According to HSE06+D3(BJ), Ta2O5 [Pmmn, #59] has an atomic volume of 13.6 Å3/atom. As measured, Ta2O5 (Pmmm) has a volume of 12.73 Å³/atom (diffraction).
At the r²SCAN level, AlGaP2 [P-4m2, #115] (superlattice with 4/4 periodicity) shows an atomic volume of 20.4 Å3/atom.
According to GGA-PBEsol, Si4C3Ge [I-42m, #121] (-0.5% uniaxial deformation along [110]) has an atomic volume of 12.5 Å3/atom.
According to GGA-PBEsol, PbSn2ZnS4 [Cm] has an atomic volume of 24.0 Å3/atom.